According to r2SCAN+SOC, Zn2Li2RbCsS4 (#5) has a theoretical bandgap of 3.35 eV.
At the HSE12s level, ZnCaP (#12) (+1% uniaxial strain along [010]) shows a theoretical bandgap of 1.13 eV.
According to r2SCAN meta-GGA, B5N3PAs (#44) (at 2 GPa) has a theoretical bandgap of 0.68 eV.
According to OFR2, AlMgSc (#74) has a theoretical bandgap of 0.00 eV.
At the HSE06 hybrid DFT level, In2ZnSe4 (#111) (+1% biaxial strain in the (001) plane) shows a theoretical bandgap of 1.78 eV. In experiments on unstrained In2ZnSe4 (phase not stated), the band gap is 1.82 eV (single crystal, photoelectric measurements).
According to r2SCAN+rVV10, SrNa2Se2 (#164) has a theoretical bandgap of 3.02 eV.
According to M06-HF, Mo2YLaN6 (#6) (+2.4% uniaxial strain along [001], other dimensions held) has a theoretical bandgap of 7.81 eV.
According to sX-LDA, Hg5CdSe2Te4 (#8) has a theoretical bandgap of 0.00 eV.
At the HSE06 hybrid DFT level, Sc2GeSe (#166) (+1.12% shear strain between [0001] and [1-100]) shows a theoretical bandgap of 0.00 eV.
According to HSE06 hybrid DFT, Al3In2N5 (#160) (-1% biaxial strain in the (0001) plane) has a theoretical bandgap of 2.06 eV.
According to HISS, InTe (Fm-3m) (-2% uniaxial strain along [111]) has a theoretical bandgap of 0.00 eV. As measured, unstrained InTe (I4/mcm) has a band gap of 0.22 eV (polycrystal, optical absorption).
According to HSEsol, Au3Nb2 (#71) has a theoretical bandgap of 0.00 eV.
At the WC level, CaRaSe2 (#166) (on the lattice of RaPbSe2) shows a theoretical bandgap of 1.94 eV.
According to optB88-vdW, HfSeTe (#156) (+3% biaxial strain in the (0001) plane) has a theoretical bandgap of 0.30 eV.
According to DD-r2SCANH, SnPdSeS2 (#12) has a theoretical bandgap of 1.86 eV.
At the WC level, Ca3STe2 (P-3m1) shows a theoretical bandgap of 1.34 eV.
At the HSE06 hybrid DFT level, TlLaNa2I6 (#146) (at 2 GPa) shows a theoretical bandgap of 3.67 eV.
At the M06 level, BiLiOSe (#129) (-1.5% biaxial strain in the (001) plane) shows a theoretical bandgap of 3.10 eV.
According to HISS, Ni2Ru4NbTa (#139) has a theoretical bandgap of 0.00 eV.
According to HSE06 hybrid DFT, tetragonal LaVO4 (I41/amd) (+3% uniaxial strain along [001]) has a theoretical bandgap of 4.42 eV. Experimentally, LaVO4 (P21/c) has an optical gap of 3.4 eV (roughly, from a Tauc plot that assumes an indirect gap, at room temperature, by diffuse reflectance, on a polycrystal).
According to OFR2, Li4KNBr2 (#166) has a theoretical bandgap of 1.31 eV.
According to GW (G0W0@PBE), Ga2Na2O2SSe (#6) (+2% biaxial strain in the (001) plane) has a theoretical bandgap of 3.97 eV.
At the r2SCAN meta-GGA level, Zn2SnBe2Te5 (#44) shows a theoretical bandgap of 0.86 eV.
At the HSE06 hybrid DFT level, In2Hf2N (#166) (at 8 GPa) shows a theoretical bandgap of 0.00 eV.
According to HSE06 hybrid DFT, Ti2V2Mn (I4/mmm) has a theoretical bandgap of 0.00 eV.
At the rev-vdW-DF2 level, HfO2 (#137) (-1.2% biaxial strain in the (100) plane) shows a theoretical bandgap of 4.56 eV. Experiment gives unstrained HfO2 (P21/c) a band gap of 5.9 eV.
At the HSE06 hybrid DFT level, Ti6Zn2C (P4/mmm) shows a theoretical bandgap of 0.00 eV.
At the GGA-PBEsol level, B2 CoSi (-1.5% biaxial strain in the (001) plane) shows a theoretical bandgap of 0.00 eV.
At the r2SCAN+SOC level, Al2ZrSr2BaO9 (#164) (+0.5% biaxial strain in the (0001) plane) shows a theoretical bandgap of 0.00 eV.
According to HSE06 hybrid DFT, AsSAt (P21/m) has a theoretical bandgap of 1.66 eV.
According to DFT-LDA, AlInSb2 (#59) has a theoretical bandgap of 0.00 eV.
According to optB86b-vdW, Bi2SnIn2 (#12) (-1% biaxial strain in the (100) plane) has a theoretical bandgap of 0.00 eV.